| Crystal | Symmetry | lab value | Theory | Result |
|---|---|---|---|---|
| Cr3O8 | P-1 | - | r2SCAN+U | crystal density 3.13 g/cm^3; energy above the lowest-energy combination of other phases 65 meV per atom |
| Fe3GeTe2 (iron germanium telluride) | P6_3/mmc | - | r2SCAN | V/N 20.3 Å³/atom |
| Ni6Ge2Si | P-62m | - | PBE | V/N 11.9 Å³/atom |
| marcasite-type ruthenium diphosphide | - | - | HSE06 | net spin moment 0.00 μ_B/atom |
| MgB2O4 (magnesium metaborate) | I-4 | - | r2SCAN | elastic shear modulus 101 GPa; elastic modulus 255 GPa |
| CaZnF4 | I41/a | - | r2SCAN | crystal density 3.97 g/cm^3; energy above the lowest-energy combination of other phases 13 meV per atom; atomization energy per atom 4.58 eV atom⁻¹ |
| h-tungstia | P6/mmm | WO3 (P21/c): density 7.16 g/cm³ (crystalline, approximate), cohesive energy 2439.8 kJ/mol (enthalpy of atomisation at 298.15 K) | r2SCAN | crystal density 6.45 g/cm^3; atomization energy per atom 6.39 eV atom⁻¹ |
| LaSiP3 | P1 | - | r2SCAN | crystal density 3.96 g/cm^3; energy above the lowest-energy combination of other phases 49 meV per atom; atomization energy per atom 4.58 eV atom⁻¹; density of states at the Fermi level 0.10 per eV per atom |
| NiMn2VO6 | P1 | - | r2SCAN+U+rVV10 | V/N 9.9 Å³/atom |
| LiMoN2 | R3m | - | r2SCAN+rVV10 | V/N 9.5 Å³/atom |
| InCl (indium monochloride) | Fm-3m | InCl (P213): volume 29.56 Å³/atom (diffraction) | PBE | V/N 33.8 Å³/atom |
| Cs2Li2Al3Cl13 | P1 | - | r2SCAN+rVV10 | energy above the lowest-energy combination of other phases 33 meV per atom |
| cubic double perovskite Ba2LuBiO6 | - | - | DD-RSH-CAM with spin-orbit coupling | calculated difference between the lowest direct and fundamental band gaps (E_dir − E_g) in DD-RSH-CAM 0.12 eV |
| KNi4Al2As2 | I4/mmm | - | r2SCAN | bulk modulus 58 GPa |
| CrOsO4 | P2/c | - | r2SCAN | V/N 10.2 Å³/atom |
| Li4Fe5(PO4)6 | P-1 | - | r2SCAN+U | largest local moment 4.01 μB |